Computed values

ZrCaC4 (space group P-1), +2.4% isotropic strain within the (001) plane by DFT (PBE) -> density of states at the Fermi level 0.272 states/eV per atom, energy relative to the unstrained cell 5.943 meV/atom, mean in-plane stress, positive in tension 2.914 GPa
RuRhAl2 (space group P2/m), P4/mmm order by DFT (r2SCAN) -> energy relative to the Pm order 4.659 meV/atom
Ta2O5 (space group I4/mmm), at 10 GPa by DFT (PBE) -> calculated band gap 1.89 eV; vs measured: Ta2O5 (phase not stated) at ambient pressure: band gap 3.9 eV
zinc-blende boron nitride, ε_biax = -2.4% in the (001) plane, all other strains zero by DFT (PBE) -> lowest optical phonon at the zone centre (negative if imaginary) 1081 cm⁻¹, mean electronic relative permittivity 4.563; vs measured: unstrained BN (F-43m): electronic permittivity 4.5
AgCu2Al3 (space group Fmm2), +1.6% biaxial strain in the (001) plane by DFT (PBEsol) -> volume 14.9 Å³/atom
InB3Al2N6 (space group Cm) by PET-MAD-S 1.6 (machine-learned potential) -> formation energy -0.78 eV/atom
vanadium disulfide (VS2), sheet, in the unit cell of VSe2 by DFT-LDA -> spin polarisation near the Fermi level 1.33 %, largest spin moment on one atom 0.139 μB
SiGe5N8 (space group Pm), -3% isotropic strain within the (010) plane by DFT (PBEsol) -> mean electron effective mass 0.32 m_e
PbTiSr2O6 (space group P4/mmm) by MACE-MPA-0 (machine-learned potential) -> bulk modulus 136 GPa
V2TmLiO6 (space group C2/c) by PBE+U -> lattice constant a 10.15 Å, lattice constant b 8.409 Å, lattice constant c 5.266 Å, β of the conventional cell 93.90 °
VWC2 (space group Pmm2), -1.5% isotropic strain within the (100) plane by DFT (PBE) -> calculated band gap 0.00 eV
Cs2LiInCl6 (space group P4/mmm), +1.2% uniaxial strain along [110] by DFT (PBEsol) -> energy relative to the unstrained cell 0.450 meV/atom, uniaxial stress, positive in tension 0.465 GPa
BiTiSr2O6 (space group P4/mmm) by DFT (r2SCAN) -> formation energy -2.59 eV/atom
SnWS4 (space group P-6m2) by r2SCAN+D3(BJ) -> density 5.936 g/cm³, mean distance to the nearest neighbour 2.494 Å, lattice constant a 3.366 Å, lattice constant c 12.28 Å, mean distance from the Sn site to its 6 nearest neighbours 2.535 Å
cassiterite (tin dioxide) by DFT (r2SCAN) -> formation energy -1.87 eV/atom; vs measured: formation enthalpy -138.8 kcal/mol (rutile)
Bi2LaLi (space group P4/nmm), uniaxial [110] strain of -0.75% by DFT (PBE) -> volume 28.7 Å³/atom